Crystal, Symmetry, Case, Theory, Remark, Result, expt.
LiTlRhMo2O15P3, #11, -, r2SCAN+U, -, density 4.69 g/cm³; energy above competing phases 47 meV/atom, -
Pb2F3, #11, -, r2SCAN+rVV10, -, net magnetic moment 0.0 μB per atom, -
AlLaO3, #11, -, r²SCAN, -, density 5.05 g/cm³; cohesive energy 6.72 eV/atom, "AlLaO3 (pseudocubic perovskite, R-3c): density = 6.51 g/cm³ (single crystal, 298 K)"
InWCa3As5, #2, -, r²SCAN, -, formation energy -0.7 eV per atom, -
Cr4AlO12, #161, -, r2SCAN+U, -, density 2.84 g/cm³; energy above competing phases -10 meV/atom, -
Cu2Y2S3, #166, -, r²SCAN, -, bulk modulus 99 GPa, -
FeLa2Ge4, #38, -, PBEsol, -, shear modulus 48 GPa; Young's modulus 120 GPa, -
Li2CaPaF8, I-4, -, r2SCAN+rVV10, -, bulk modulus 77 GPa, -
Y2Ti2O7, C2/m, -, PBEsol, -, volume 15 Å³ per atom, "Y2Ti2O7 (Fd-3m): volume = 11.70 Å³/atom (293 K, diffraction)"
GaHoBr6, #12, -, r2SCAN+rVV10, 4f moments left out, net magnetic moment 0.0 μB per atom, -
RuMoHf, #99, -, r²SCAN, -, formation energy -0.4 eV per atom, -
MnFeIn2O6, Pmmn, -, r2SCAN+U, -, formation energy -1.9 eV per atom, -
NbCr2AlC2, P63/mmc, -, r²SCAN, -, largest atomic moment 1.82 μB; magnetisation 0.63 T; size of the spin polarisation at Fermi level 4 %; lead of parallel spins over the best other order 37 meV per magnetic atom, -
InCo3, #63, -, r²SCAN, -, formation energy 0.1 eV per atom, -
Ti5Sc3Mg4S16, #166, -, r²SCAN, -, shear modulus 29 GPa; Young's modulus 78 GPa, -
RbFeC2O6, #148, -, r2SCAN+U, -, volume 13 Å³ per atom, -
Sn2LiAs2, #166, -, rev-vdW-DF2, -, formation energy -0.3 eV per atom, -
GaTa3N6, P-1, -, r²SCAN, -, net magnetic moment 0.0 μB per atom, -
CuAsO3, #52, -, r²SCAN, -, density 3.50 g/cm³; energy above competing phases 178 meV/atom; cohesive energy 3.97 eV/atom, -
NbMg2N3, #15, (20-1) facet, r²SCAN, -, surface energy 1.0 J/m², -
Sc3WO6, R3, -, r2SCAN+U, -, density 5.72 g/cm³; energy above competing phases 107 meV/atom, -
Ti3Ca4Sr4Ge5O24, #1, -, HSE06, -, calculated band gap with spin-orbit coupling 4.38 eV, -
ScMnMg3N4, #13, -, HSE06, -, calculated band gap 1.2 eV, -
Cu10W8O29, C2/m, "gap: HSE06, wavelength: 589, thickness: 500", "r2SCAN with independent particles and HSE06's gap, where absorption reaches 1 per μm", 0.41 eV above the gap, photon energy at which absorption reaches 1 per μm 1.42 eV, -